C8H12O3 (P-1): theory against experiment

### Volume
| source | value | notes |
|---|---|---|
| r²SCAN+rVV10 | 8.12 Å³/atom | calculated |
| measured | 9.09 Å³/atom | 295 K, diffraction |